trigonal RuIr₂Co₂ (space group P3̄m1), parallel spins
functional: vdW-DF2
maximum spin magnetic moment on a single atom: 1.698 μB

orthorhombic AuAg₄NiSn₂ (space group Amm2)
functional: EV93
near-Fermi-level density of states (DOS, window half-width ≈ 0.2 eV): 0.389 states/eV per atom

beta-cristobalite SiO₂ (space group I4̄2d), +2.4% biaxial strain parallel to (100)
functional: DFT (PBEsol)
cell volume per atom: 16.0 Å^3/atom
experimental value: unstrained SiO2 (P3221): volume = 13.03 Å³/atom (diffraction)

cubic Kr (space group Fm3̄m), under an applied pressure of 4.5 GPa
functional: rVV10
cell volume per atom: 31.3 Å^3/atom

YGaO3 (space group Pm-3m)
functional: DFT (r2SCAN)
cell volume per atom: 11.0 Å^3/atom

orthorhombic YTaO₄ (space group Cmc2₁)
functional: DFT (r2SCAN)
ρ: 7.026 g/cc
avg. NN distance rNN: 1.999 angstrom
unit-cell edge length a: 3.853 angstrom
unit-cell edge length b: 15.13 angstrom
lattice constant c: 5.414 angstrom
average distance from the Y site to its 7 nearest neighbors: 2.386 angstrom
experimental value: YTaO4 (phase not stated): density = 7.5 g/cm³ (Nb-activated phosphor)

orthorhombic ordered YNi₄Si₀.₅Ge₀.₅ (space group Immm), (001)-plane biaxial strain: +2%, cell clamped out of plane
functional: PET-MAD-S 1.6 (machine-learned potential)
strain energy Es: 11.56 meV/atom
average in-plane stress (tensile positive): 6.568 GPa

CsIF6 (space group R-3)
functional: hybrid DFT (HSE06)
formation energy per atom: -1.96 eV/atom

MgMnCoPt (space group F-43m)
functional: r²SCAN+rVV10
near-Fermi-level density of states (DOS, window half-width ≈ 0.2 eV): 0.775 states/eV per atom
Fermi velocity averaged over the Fermi surface: 2.829 10⁵ m/s
spin polarization near EF: -54.31 %
maximum spin magnetic moment on a single atom: 3.737 μB

monoclinic Ni₂AgS₄ (space group P2/m), under an applied pressure of 9 GPa
functional: mTASK
near-Fermi-level density of states (DOS, window half-width ≈ 0.4 eV): 0.311 states/eV per atom

tetragonal Y₂Cu₄As₅ (space group I4/mmm), uniaxial [110] strain of +0.8%
functional: hybrid DFT (HSE06)
cell volume per atom: 17.9 Å^3/atom

trigonal CsFeO₆I (space group P312), under an applied pressure of 5 GPa
functional: hybrid DFT (HSE06)
net magnetic moment μ: 0.22 μB per atom

Ir4CuPt3 (space group Fmm2)
functional: PET-OMat-S (machine-learned potential)
formation energy per atom: 0.08 eV/atom

monoclinic NaHSe (space group C2/m)
functional: M06-HF
calculated bandgap: 8.04 eV

monoclinic C₆H₂F₄ (space group P2₁/c)
functional: r²SCAN+rVV10
calculated Eg^dir: 4.386 eV

tetragonal LiCdPS₄ (space group I4̄)
functional: TPSS
reciprocal of the direction-averaged inverse hole effective mass: 1.089 m_e

tetragonal Fe₃Co₄Ge (space group P4/mmm)
functional: DFT (PBEsol)
unit-cell edge length a: 3.968 angstrom
lattice constant c: 5.646 angstrom
ρ: 8.889 g/cc
avg. NN distance rNN: 2.432 angstrom

monoclinic Cs₂Hg₂Te₃ (space group C2/m)
functional: PET-OMAD-S (machine-learned potential)
remark: doubtful: it relaxed to a cell whose proportions differ from the given one's by over 8%
cell volume per atom: 40.7 Å^3/atom

orthorhombic CH₄N₂Se (space group P2₁2₁2), under an applied pressure of 2 GPa
functional: DD-r²SCANH
calculated Eg^dir: 5.132 eV

monoclinic TaMnSe₅ (space group P2₁/m), uniaxial [010] strain of +1.5%
functional: r²SCAN+rVV10
remark: not the ground state
net magnetic moment μ: 0.55 μB per atom

monoclinic CrBr₂ (space group C2/m)
functional: GW (G0W0@HSE06)
calculated bandgap: 4.26 eV

rhombohedral Pd₂Co₃Ni₂ (space group R3m)
functional: SevenNet-0 (machine-learned potential)
cell volume per atom: 12.5 Å^3/atom

trigonal Ti₂SnSe₆ (space group P3̄1m), under an applied pressure of 2 GPa
functional: r²SCAN+D3(BJ)
relative volume change: -5.013 %

orthorhombic RuCo₃Si₈ (space group Cmmm), under an applied pressure of 8 GPa
functional: DFT (PBEsol)
near-Fermi-level density of states (DOS, window half-width ≈ 0.4 eV): 0.387 states/eV per atom